Simulation summary

Calculations on Sc2AgCuCl8 in P-4, No. 81 with PBE yield a calculated min. direct gap of 2.288 eV.
With HSE06@PBE, we obtain for GeHf3O8 in Pmmm, No. 47 a calculated min. direct gap of 3.059 eV.
With r2SCANh, we obtain for LuSc3Ga2Al2O12 in R3, No. 146 (+2.4% uniaxial strain along [0001], other dimensions held) a calculated min. direct gap of 5.688 eV.
With LDA (VWN), we obtain for matlockite-type BiOCl (at 6 GPa) a calculated min. direct gap of 2.857 eV. Experiment gives BiOCl (P4/nmm) at ambient pressure a smallest direct gap of 3.5 eV (298 K, optical absorption).
With LDA, we obtain for TiO2-II in Pbcn a calculated min. direct gap of 2.585 eV. In experiments on TiO2 (anatase, I41/amd), the smallest direct gap is 3.5 eV.
Calculations on ZrGe2N4 in R3m (+1.5% uniaxial strain along [0001]) with HSE06 yield a calculated min. direct gap of 1.978 eV.
Calculations on Mg4GeSiO8 in P3m1, No. 156 (+1.6% uniaxial strain along [0001], other dimensions held) with rev-vdW-DF2 yield a calculated min. direct gap of 3.846 eV.
With B3LYP, we obtain for ordered GaAs0.75P0.25 in P-43m, No. 215 a calculated min. direct gap of 1.587 eV. Experiment gives GaAs0.75P0.25 (alloy, F-43m) a band gap of 1.72 eV (film, photoluminescence).
With PBE0@PBE, we obtain for Ba2ZrHfO6 in Fm-3m, No. 225 a calculated min. direct gap of 5.883 eV.
With optB88-vdW, we obtain for ordered Sb2Se0.5Te2.5 in R-3m, No. 166 (remark: doubtful: the gap is so narrow that the bands may be crossed or inverted) a calculated min. direct gap of 0.031 eV.
With PBEsol, we obtain for RuIn3 in P42/mnm (+3.6% biaxial strain in the (001) plane, other dimensions held) a calculated min. direct gap of 0.594 eV.
With PBE0@PBE, we obtain for ordered Sn0.25Si0.75C in P-43m, No. 215 (+1% uniaxial strain along [111]) a calculated min. direct gap of 3.109 eV.
With revPBE, we obtain for BaCaTi2O6 in Amm2, No. 38 a calculated min. direct gap of 2.798 eV.
Calculations on LaI3 in P6_3/m, No. 176 with HSE06@PBE yield a calculated min. direct gap of 4.192 eV.
Calculations on Rb2ZrF6 in P-3m1, No. 164 with HSE03 yield a calculated min. direct gap of 8.718 eV.
With PBEsol, we obtain for cubic BaZrO3 (+2.25% uniaxial strain along [001]) a calculated min. direct gap of 3.216 eV. In the lab, unstrained BaZrO3 (cubic perovskite, Pm-3m) shows a smallest direct gap of 4.89 eV (UV-visible transmittance).